## ordered Hg0.25Zn0.75Se0.25Te0.75 in R3m, at 2 gigapascals
DFT (r2SCAN) results
length of lattice vector a: 4.263 Å
c lattice constant: 42.14 Å
crystal density: 6.449 g/cc
mean nearest-neighbour distance: 2.574 Å
minimum first-shell coordination distance d_min of Zn: 2.429 Å
maximum first-shell Zn–neighbour separation r_max: 2.616 Å

## WCrF6 in R-3
DFT (PBEsol) results
length of lattice vector a: 5.160 Å
c lattice constant: 13.79 Å
crystal density: 5.481 g/cc
mean nearest-neighbour distance: 1.930 Å
mean nearest-neighbour (NN) distance of fluorine for a coordination number of 2: 1.970 Å

## As5P3 in P3m1
r2SCAN+D3(BJ) results
length of lattice vector a: 6.948 Å
c lattice constant: 4.443 Å
crystal density: 4.179 g/cc
mean nearest-neighbour distance: 2.381 Å
minimum first-shell coordination distance d_min of As: 2.366 Å
maximum first-shell As–neighbour separation r_max: 2.468 Å

## Ge5Si3 in R3m
hybrid DFT (HSE06) results
length of lattice vector a: 3.949 Å
c lattice constant: 38.68 Å
crystal density: 4.267 g/cc
mean nearest-neighbour distance: 2.405 Å
minimum first-shell coordination distance d_min of Si: 2.399 Å
maximum first-shell Si–neighbour separation r_max: 2.413 Å

## LuBaO6I in P312, (0001) biaxial strain, ε = +3%
hybrid DFT (HSE06) results
length of lattice vector a: 5.718 Å
c lattice constant: 5.418 Å
crystal density: 5.793 g/cc
mean nearest-neighbour distance: 2.027 Å
minimum first-shell coordination distance d_min of O: 1.890 Å
maximum first-shell O–neighbour separation r_max: 1.890 Å

## ZrTi3S8 in R-3m, at 6 GPa
DFT (r2SCAN) results
length of lattice vector a: 6.754 Å
c lattice constant: 17.18 Å
crystal density: 3.605 g/cc
mean nearest-neighbour distance: 2.412 Å
minimum first-shell coordination distance d_min of Zr: 2.510 Å
maximum first-shell Zr–neighbour separation r_max: 2.510 Å

## Nb2C in Pnnm
DFT (r2SCAN) results
length of lattice vector a: 4.940 Å
lattice parameter b: 5.527 Å
c lattice constant: 3.078 Å
crystal density: 7.817 g/cc
mean nearest-neighbour distance: 2.171 Å
lab value: Nb2C (Mo2C type, hexagonal, P63/mmc): density = 7.85 g/cm³ (calculated from the lattice)

## ordered Cs0.5Rb0.5CdP in P4mm, (001) biaxial strain, ε = -0.8%
hybrid DFT (HSE06) results
length of lattice vector a: 4.504 Å
c lattice constant: 8.596 Å
crystal density: 4.809 g/cc
mean nearest-neighbour distance: 2.980 Å
minimum first-shell coordination distance d_min of P: 2.720 Å
maximum first-shell P–neighbour separation r_max: 2.736 Å

## Ta5Ge in P2/m
DFT (PBEsol) results
length of lattice vector a: 4.463 Å
lattice parameter b: 3.437 Å
c lattice constant: 7.063 Å
crystal density: 15.78 g/cc
mean nearest-neighbour distance: 2.790 Å
mean nearest-neighbour (NN) distance of germanium for a coordination number of 14: 2.988 Å

## BaHCl in P4/nmm
DFT (r2SCAN) results
length of lattice vector a: 4.401 Å
c lattice constant: 7.234 Å
crystal density: 4.120 g/cc
mean nearest-neighbour distance: 2.852 Å
mean nearest-neighbour (NN) distance of chlorine for a coordination number of 14: 3.496 Å
lab value: a = 4.394 Å (powder, Guinier X-ray diffraction), density = 4.15 g/cm³ (PbFCl type)

## orthorhombic PbCsBr3, [001] axis strained uniaxially by +1.6%
DFT (r2SCAN) results
length of lattice vector a: 9.789 Å
lattice parameter b: 4.600 Å
c lattice constant: 17.21 Å
crystal density: 4.969 g/cc
mean nearest-neighbour distance: 3.117 Å
minimum first-shell coordination distance d_min of Br: 2.870 Å
lab value: PbCsBr3 (perovskite, Pnma): a = 5.874 Å (on the paper's own axes); unstrained PbCsBr3 (orthorhombic, Pnma): density = 4.86 g/cm³

## stannite-type ZnCu2GeS4
DFT (r2SCAN) results
length of lattice vector a: 5.281 Å
c lattice constant: 10.62 Å
crystal density: 4.409 g/cc
mean nearest-neighbour distance: 2.274 Å
lab value: a = 5.342, c = 10.513 Å (stannite, 300 K), density = 4.354 g/cm³ (stannite, 300 K, X-ray)

## Co2C in Pnnm
DFT (r2SCAN) results
length of lattice vector a: 4.320 Å
lattice parameter b: 4.323 Å
c lattice constant: 2.851 Å
crystal density: 8.101 g/cc
mean nearest-neighbour distance: 1.881 Å
minimum first-shell coordination distance d_min of C: 1.881 Å
lab value: a = 4.371, b = 4.447, c = 2.897 Å (diffraction, on the paper's own axes), density = 7.67 g/cm³ (X-ray density)

## ordered Na0.5Li0.5AuF4 in C2/m, (001) biaxial strain, ε = +3.6%
hybrid DFT (HSE06) results
length of lattice vector a: 9.670 Å
lattice parameter b: 6.829 Å
c lattice constant: 7.190 Å
crystal density: 5.143 g/cc
mean nearest-neighbour distance: 1.947 Å
minimum first-shell coordination distance d_min of F: 1.910 Å

## Lu2Ba2O5 in P4/mmm
DFT (r2SCAN) results
length of lattice vector a: 4.307 Å
c lattice constant: 8.330 Å
crystal density: 7.572 g/cc
mean nearest-neighbour distance: 2.302 Å
minimum first-shell coordination distance d_min of Ba: 2.791 Å
maximum first-shell Ba–neighbour separation r_max: 3.217 Å

## Mn3MgSeTe3 in C2
DFT (PBEsol) results
length of lattice vector a: 8.590 Å
lattice parameter b: 12.26 Å
c lattice constant: 4.285 Å
crystal density: 4.792 g/cc
mean nearest-neighbour distance: 2.584 Å
β angle of the conventional unit cell: 90.81 °